DFT results

Within LAK, B20 NiSi (P213) is found to have a density of states within about 0.2 eV of the Fermi level of 0.323 states/eV per atom. CuS (P42/mmc) (-3% uniaxial strain along [110]) was studied in PBE+D4, where its density of states within about 0.2 eV of the Fermi level equals 0.385 states/eV per atom, its mean Fermi velocity equals 6.264 10⁵ m/s, its energy relative to the unstrained cell equals -0.169 meV/atom and its uniaxial stress, positive in tension equals 0.094 GPa. Within LAK, CoNiGeSi (Pm) is found to have a density of states within about 0.2 eV of the Fermi level of 0.334 states/eV per atom. NaNiS₂ (C2/c) (on the lattice of NaNiSe2) was studied in PBE, where its density of states within about 0.2 eV of the Fermi level equals 0.689 states/eV per atom. Within LAK, FeCoPdCu (Pmmm) (+3% biaxial strain in the (001) plane, other dimensions held) is found to have a density of states within about 0.2 eV of the Fermi level of 0.525 states/eV per atom, a mean Fermi velocity of 3.995 10⁵ m/s, a spin polarisation near the Fermi level of -62.34 % and a largest spin moment on one atom of 3.314 μB. Within r2SCAN+rVV10, FeSe (ferrous selenide) (P4/nmm) (remark: doubtful) is found to have a density of states within about 0.2 eV of the Fermi level of 0.726 states/eV per atom and a mean Fermi velocity of 2.470 10⁵ m/s. L12 Fe₃Pd (Pm3̄m) was studied in PBEsol, where its density of states within about 0.2 eV of the Fermi level equals 1.102 states/eV per atom, its mean Fermi velocity equals 3.157 10⁵ m/s, its spin polarisation near the Fermi level equals -67.42 % and its largest spin moment on one atom equals 2.662 μB. GaBNSb (R3m) was studied in LDA, where its density of states within about 0.2 eV of the Fermi level equals 0.121 states/eV per atom. Pd₂GeBi (Cm) (-0.5% uniaxial strain along [100]) was studied in PBE, where its density of states within about 0.2 eV of the Fermi level equals 0.353 states/eV per atom, its energy relative to the unstrained cell equals 0.105 meV/atom and its uniaxial stress, positive in tension equals -0.288 GPa. L10 AuCu (P4/mmm) (at 6 GPa) was studied in PBE, where its density of states within about 0.2 eV of the Fermi level equals 0.306 states/eV per atom, its mean Fermi velocity equals 10.96 10⁵ m/s, its Drude plasma energy (mean over directions) equals 8.326 eV, its Drude plasma energy (in the basal plane) equals 8.332 eV, its Drude plasma energy (along c) equals 8.312 eV and its resistivity times mean free path, ρλ (mean over directions) equals 8.218 10⁻¹⁶ Ω m². TiMo (Cmmm) (+1% uniaxial strain along [010]) was studied in PW91+SOC, where its density of states within about 0.2 eV of the Fermi level equals 1.183 states/eV per atom and its mean Fermi velocity equals 4.417 10⁵ m/s. Pt₃Cd₃Sn₂ (Pmm2) (+3% biaxial strain in the (001) plane) was studied in PBE (remark: doubtful), where its density of states within about 0.2 eV of the Fermi level equals 0.364 states/eV per atom. Within PBEsol, ordered LaAl₁.₅In₀.₅ (Pmm2) (-1% biaxial strain in the (001) plane) is found to have a density of states within about 0.2 eV of the Fermi level of 0.530 states/eV per atom, an energy relative to the unstrained cell of 2.127 meV/atom and a mean in-plane stress, positive in tension of -1.397 GPa. Within LAK, TaN (tantalum mononitride) (P6₃/mmc) is found to have a density of states within about 0.2 eV of the Fermi level of 0.232 states/eV per atom and a mean Fermi velocity of 5.258 10⁵ m/s. Within LAK, rock-salt CrN (Fm-3m) (remark: not the ground state) is found to have a density of states within about 0.2 eV of the Fermi level of 0.112 states/eV per atom, a spin polarisation near the Fermi level of 58.21 % and a largest spin moment on one atom of 2.914 μB. In the lab, it shows an ordered moment of 2.4 μB (for Cr, in the orthorhombic phase below the Néel point, by neutron diffraction). BaGeCO (R3m) was studied in r2SCAN, where its density of states within about 0.2 eV of the Fermi level equals 1.242 states/eV per atom and its mean Fermi velocity equals 1.508 10⁵ m/s.